Electronic dielectric constant, by material and method

α-Al2O3: calculated: r2SCAN 3.06; r2SCAN with independent particles and HSE06's gap, on the r2SCAN structure 2.92; PBE0 3.03; r2SCAN with independent particles and G0W0's gap, on the r2SCAN structure 2.75; HSE06 3.04; r2SCAN with independent particles and r2SCAN's gap, on the r2SCAN structure 3.04; PBE 3.261; PBEsol 3.266 | experiment: 3.1 (single crystal, 300 K); 3.071 (sapphire, single crystal, extrapolated from visible refractive index, refractive index dispersion)
calcite CaCO3: calculated: r2SCANh 2.56; PBEsol 2.794; HSEsol 2.57; r2SCAN, on the r2SCAN+D4 structure 2.63; HSE06 2.52; PBE0 2.52; PBE 2.719; r2SCAN 2.63 | experiment: 2.63 (in the basal plane, infrared reflectance); 2.182 (calcite, along c, extrapolated from visible refractive index, refractive index dispersion)
cubic SrF2: calculated: PBE 2.216; RPBE 2.16; r2SCAN+D3 2.17; AM05 2.245; HSEsol 2.14; PBE0 2.09; r2SCAN 2.16; PBEsol 2.28 | experiment: 2.07 (fluorite); 2.08 (square of refractive index, labelled sodium D line)
trigonal LiNbO3: calculated: revPBE 5.09; r2SCAN, on the r2SCAN+rVV10 structure 4.94; PBEsol 5.482; PBE 5.27; LDA 5.56; HSE06 4.53; r2SCAN, on the r2SCAN+D4 structure 4.92; PBE0 4.48 | experiment: 4.5 (single crystal, at 1060 nm, square of refractive index at 1.06 um)